Calculated properties

1. YTeH in C2/m: HSE06 hybrid DFT calculated electronic band gap 0.89 eV
2. NiSn in P6_3/mmc, +0.75% uniaxial strain along [0001]: WC calculated electronic band gap 0.00 eV
3. HfTa3Pd2Sb6 in Fmm2: HISS calculated electronic band gap 0.00 eV
4. InSe in Cm: LDA (VWN) calculated electronic band gap 0.18 eV; vs experiment: InSe (phase not stated): band gap 1.2 eV (direct, bulk)
5. LaY2Cd in Pmm2: MS-PBEl calculated electronic band gap 0.00 eV
6. L12 NbRh3, +3% biaxial strain in the (110) plane: r2SCAN+rVV10 calculated electronic band gap 0.00 eV
7. CsAgCaTe2 in I-4m2: HSEsol calculated electronic band gap 2.44 eV
8. IrPt2Al2 in P-3m1: vdW-DF3-opt1 calculated electronic band gap 0.00 eV
9. Cd2HgZnSe4 in I-4: DFT (PBEsol) calculated electronic band gap 0.21 eV
10. Y4NO3 in Pm-3m: DFT (PBEsol) calculated electronic band gap 0.00 eV
11. Na2TiF6 in P-62m, on the lattice of Na2ZrF6: HSE03 calculated electronic band gap 5.58 eV
12. Si5C in I-4m2, +0.75% biaxial strain in the (001) plane: OFR2 calculated electronic band gap 0.00 eV
13. NbRu2In in I4/mmm: optB88-vdW calculated electronic band gap 0.00 eV
14. GaBP2 in R3m: r2SCAN meta-GGA calculated electronic band gap 0.72 eV
15. BeCd4Te5 in I-4, at 2 GPa: HSE06 hybrid DFT calculated electronic band gap 2.08 eV
16. ZrTi3Zn4 in P4mm: HISS calculated electronic band gap 0.00 eV
17. YHgO6I in P312: HSE06 hybrid DFT calculated electronic band gap 2.97 eV
18. YScO4 in Cm: M06-SX calculated electronic band gap 5.88 eV
19. AsS in C2/m: OFR2 calculated electronic band gap 0.00 eV; vs experiment: AsS (P21/c): band gap 2.4 eV (single crystal, photoconductivity threshold)
20. W4S2TeSe5 in Cm: rVV10 (remark: doubtful: it relaxed to a cell whose proportions differ from the given one's by over 8%) calculated electronic band gap 0.72 eV
21. HfO2 in Pmn2_1, +1.12% shear strain between [100] and [010]: DFT (PBEsol) calculated electronic band gap 3.71 eV; vs experiment: unstrained HfO2 (phase not stated): band gap 5.8 eV (approximate value)
22. 3R-MoSSe in R3m, -1.5% biaxial strain in the (0001) plane: vdW-DF calculated electronic band gap 0.95 eV; vs experiment: MoSSe (P3m1): band gap 1.96 eV (film, 1 layer, 13 K, scanning tunnelling spectroscopy)
23. SiO2 in C2, +1.5% uniaxial strain along [100], other dimensions held: EV93 calculated electronic band gap 5.68 eV; vs experiment: unstrained SiO2 (phase not stated): band gap 9.0 eV (300 K)
24. In2Al3N5 in R-3m, -1% uniaxial strain along [11-20]: r2SCAN meta-GGA calculated electronic band gap 2.94 eV
25. CuGaC4N4 in P-43m: r2SCAN meta-GGA calculated electronic band gap 3.34 eV
26. HgCd3S3Te in R3m: HISS calculated electronic band gap 0.50 eV
27. In2Al3N3P2 in R3m: r2SCAN+SOC calculated electronic band gap 0.00 eV
28. Ga5P4Sb in I-4, on the lattice of In5P4Sb: BEEF-vdW calculated electronic band gap 0.00 eV
29. MnCu4In in F-43m: HSE06 hybrid DFT calculated electronic band gap 0.00 eV
30. Ti2GaB6 in R-3m: WC calculated electronic band gap 0.00 eV
31. Si-III, -0.5% biaxial strain in the (111) plane: HSEsol calculated electronic band gap 0.00 eV; vs experiment: unstrained Si (BC8, Ia-3): band gap 0.03 eV (direct)
32. KRbO in P4/nmm: DFT (PBEsol) calculated electronic band gap 1.54 eV